We ran DFT (r2SCAN) on Sr2ZrTiO6 in Fm-3m (-3% uniaxial strain along [001]) and found that its calculated band-gap energy is 2.90 eV.
When Zn2SeTe in Pm is calculated with HSE06@PBE, the calculated band-gap energy is 1.87 eV. Experiment gives ZnSe0.5Te0.5 (alloy, F-43m) a band gap of 2.3 eV.
When monoclinic TiMo7 intermetallic in P2/m, no. 10 (+1.8% shear deformation between [100] and [010]) is calculated with LDA (VWN), the calculated band-gap energy is 0.00 eV.
We ran GLLB-SC on a sheet of WMo3S8 and found that its calculated band-gap energy is 2.25 eV.
We ran HSE06@PBE on Mg3CdHgSSe4 in Pm and found that its calculated band-gap energy is 1.55 eV.
We ran HSE06@PBE on trigonal SnSi7C8 in P3m1, no. 156 and found that its calculated band-gap energy is 1.76 eV.
When orthorhombic iron sulfide (FeS) in Cmme, no. 67 (constrained to the FeSe lattice) is calculated with rev-vdW-DF2, the calculated band-gap energy is 0.00 eV. In experiments on unstrained FeS (hexagonal troilite, P-62c), the band gap is 0.04 eV.
We ran DFT-PBE on trigonal Ba2SrZr2SnO9 in P3m1, no. 156 (under biaxial strain of -1% in the (0001) plane) and found that its calculated band-gap energy is 3.86 eV.
We ran DFT-PBEsol on rhombohedral InAlPAs in R3m, no. 160 (under biaxial strain of -1.5% in the (0001) plane) and found that its calculated band-gap energy is 0.71 eV.
When trigonal SnReS2Se2 in P3m1, no. 156 is calculated with PW91, the calculated band-gap energy is 0.00 eV.
When monoclinic Ti5NbC3N3 in Cm, no. 8 is calculated with DFT-PBEsol, the calculated band-gap energy is 0.00 eV.
When rhombohedral lanthanum cobalt silicide (LaCo2Si) in R-3m, no. 166 is calculated with PW91, the calculated band-gap energy is 0.00 eV.